Calculated properties

compound & symmetry & case & theory & remark & result & experiment \\
\hline
CaIn2O4 & Fd-3m & (100) surface & DFT (r2SCAN) & - & surface formation energy 1.06 J/m² & - \\
orthorhombic Rh$_{4}$Ge & Cmmm, orthorhombic & - & DFT (r2SCAN) & the magnetic order is undecided & magnetic moment per atom 0.43 μB/atom & - \\
trigonal La$_{8}$Ti$_{8}$Sb$_{7}$PO$_{48}$ & P312, trigonal & - & HSEsol & - & mean atomic volume 13.0 Å3/atom & - \\
orthorhombic Ba$_{2}$YGaTe$_{5}$ & Cmc2$_{1}$, orthorhombic & - & the study of doping limits (r²SCAN+rVV10, against HSE06's band edges) & - & E$_{CBM}$ − E$_{pin}$ for n-type doping -0.46 eV; p-type doping limit relative to the valence band maximum 0.05 eV; larger of the n-type and p-type doping limits 0.05 eV & - \\
tetragonal Cu$_{2}$InAlSe$_{4}$ & I$\bar{4}$, tetragonal & (101) slab & r²SCAN+rVV10 & - & electron affinity at the semilocal level 4.38 eV; ionisation energy I at the semilocal level 5.23 eV & - \\
monoclinic K$_{4}$Nb$_{2}$O$_{7}$ & C2/m, monoclinic & - & r²SCAN0 & - & calculated smallest valence-to-conduction band separation at the same k-point 6.65 eV; calculated E$_{g}$ (with SOC) 6.65 eV; crystallographic density D$_{x}$ 3.01 g cm⁻³; decomposition energy (negative if stable) 57 meV/atom & - \\
tetragonal Zn$_{3}$BeO$_{4}$ & I$\bar{4}$2m, tetragonal & N dopant on an O site & the study of a defect (r²SCAN, against HSE06's band edges) & - & formation energy of the defect with the Fermi level at mid-gap, under growth conditions that favour it 2.60 eV & - \\
tetragonal La$_{2}$Al$_{2}$Sn & P4/mbm, tetragonal & (211) slab & DFT (r2SCAN) & - & work function Φ 3.45 eV & - \\
rhombohedral Cd$_{7}$Pb$_{2}$ & R$\bar{3}$m, rhombohedral & (01$\bar{1}$8) slab & DFT (r2SCAN) & - & surface formation energy 0.47 J/m² & - \\
monoclinic Cu$_{2}$Ga$_{2}$Te$_{3}$S & C2, monoclinic & - & HSE06 with spin-orbit coupling where it matters, at 300 K & - & hole density-of-states effective mass (HSE06) 0.54 m_0 & - \\
triclinic Y$_{7}$GaCr$_{8}$Te$_{8}$O$_{48}$ & P$\bar{1}$, triclinic & (110) slab & r²SCAN+U & may be polar & surface formation energy 1.31 J/m² & - \\
rhombohedral Ca$_{4}$CdSe$_{5}$ & R3m, rhombohedral & - & hybrid DFT (HSE06) & - & calculated smallest valence-to-conduction band separation at the same k-point 2.52 eV; calculated E$_{g}$ (with SOC) 2.39 eV & - \\
tetragonal Be$_{16}$OTe$_{8}$S$_{7}$ & I$\bar{4}$, tetragonal & - & r²SCANh & - & calculated E$_{g}$ (with SOC) 2.80 eV; crystallographic density D$_{x}$ 4.18 g cm⁻³; decomposition energy (negative if stable) 145 meV/atom & - \\
orthorhombic boron thiophosphate & I222, orthorhombic & - & r²SCAN+rVV10 & - & ΔE$_{f}$ -0.35 eV atom⁻¹ & - \\
CaFeReO6 & Pc & - & hybrid DFT (HSE06) & - & maximum on-site magnetic moment 3.98 μ_B; J$_{s}$ 0.00 T; min(E$_{non}$-FM) − E$_{FM}$ -32 meV per magnetic atom & - \\
tetragonal V$_{2}$SiO$_{5}$ & I4$_{1}$/amd, tetragonal & - & DFT (r2SCAN) & - & mean atomic volume 11.2 Å3/atom & - \\
MoPd3 & R-3m & - & r²SCAN+rVV10 & - & bulk modulus 218 GPa & - \\
monoclinic InSn$_{4}$Bi & C2/m, monoclinic & (111) slab & DFT (r2SCAN) & - & non-dissociative CO$_{2}$ adsorption energy with the r2SCAN functional -0.05 eV & - \\
orthorhombic uranium digermanide & Cmmm, orthorhombic & dilute Ga dopant & DFT (r2SCAN) & - & solution energy of Ga relative to its pure element -0.24 eV; solution energy of Ga at the solubility limit 0.30 eV; relaxation volume of the Ga solute 0.0 Å³; enthalpy of solution at saturation relative to that from the pure element 0.54 eV & - \\
BaHfSi3O9 & P-6c2 & - & r²SCAN0 & - & mean atomic volume 14.1 Å3/atom & volume 14.20 Å³/atom (diffraction) \\
monoclinic Mg$_{2}$SnGeN$_{4}$ & Pc, monoclinic & - & DFT (r2SCAN) & - & mean atomic volume 12.8 Å3/atom & - \\
Zr2TiN & Immm & - & DFT (PBEsol) & - & mean atomic volume 16.4 Å3/atom & - \\
triclinic ordered Hf$_{0.25}$Ti$_{0.75}$O$_{2}$ & P$\bar{1}$, triclinic & (010) slab & DFT (r2SCAN) & - & ionization potential (IP) 7.76 eV & - \\
tetragonal Ga$_{4}$As$_{3}$Se & I$\bar{4}$2m, tetragonal & - & r²SCAN+rVV10 & - & crystallographic density D$_{x}$ 5.13 g cm⁻³; decomposition energy (negative if stable) 157 meV/atom; E$_{coh}$ 3.34 eV atom⁻¹; Fermi-level density of states 0.33 per eV per atom & - \\